thallium triiodide (TlI₃) (Pnma)
functional: GGA-PBEsol
average volume per atom: 38.2 Å³ per atom

Mn₃PtS₈ (R-3m)
functional: HSE06
total magnetic moment per atom: 0.75 Bohr magnetons per atom

Ga₂SbS₄ (I4/m), (100)-oriented surface, d_slab = 7.2 Å
functional: rev-vdW-DF2
work function φ: 5.61 eV

bct silicon (I4/mmm)
functional: PET-MAD-S 1.6 (machine-learned potential)
average volume per atom: 21.3 Å³ per atom
measured: Si (Fd-3m): volume = 20.02 Å³/atom (300 K, diffraction)

FeNi₃P₂ (C2/c), (110)-oriented surface, d_slab = 13.5 Å
functional: HSE12s
work function φ: 4.62 eV

Sc₈RuCu₂ (P-1), neutral Sc interstitial (Scᵢ), 33 atoms/cell
functional: BEEF-vdW
mean density of states in a window of roughly ±0.4 eV centred on E_F: 0.948 states/eV per atom

Fe5B2Si (I4/mcm), Ni substituting for Fe (3-fold site), 1 in 20
functional: PET-OMat-S (machine-learned potential)
substitution energy E_sub: 0.21 eV

Nb₂Pd₃ (Fmmm)
functional: GGA-PBEsol
mean density of states in a window of roughly ±0.4 eV centred on E_F: 0.729 states/eV per atom

Sc3GeS2 (P-3m1), Bi substituting for Ge, 1 in 4
functional: r²SCAN
lattice constant a: 3.787 angstrom
c-axis lattice parameter: 9.332 angstrom
⟨d⟩ from the doped site to its 6 NNs: 2.835 angstrom
change in average atomic volume: 2.167 %

InGa6P4As3 (Cm), neutral As vacancy (site 3 of 3), 42-atom cell
functional: r²SCAN
remark: doubtful
M_tot per cell: 1 μ_B
max. atomic spin moment m_s: 0.112 μ_B

Ca₃Mg₇Zn₂ (R-3m), Au-for-Zn substitution (AuZn), substituted fraction x = 1/8
functional: LDA
mean density of states in a window of roughly ±0.4 eV centred on E_F: 0.605 states/eV per atom

Rb2Na2MgCd3Bi4 (Fmm2)
functional: r²SCAN
Hill-averaged shear modulus G_H: 8.66 GPa
Hill Young's modulus E_H: 22.30 GPa
ΔE_mix vs. P4mm RbNaMg₂Bi₂ and P4mm RbNaCd₂Bi₂: -3.421 meV/atom
ν_H: 0.288
polycrystalline longitudinal sound velocity: 2.253 km s⁻¹
polycrystalline transverse sound velocity: 1.230 km s⁻¹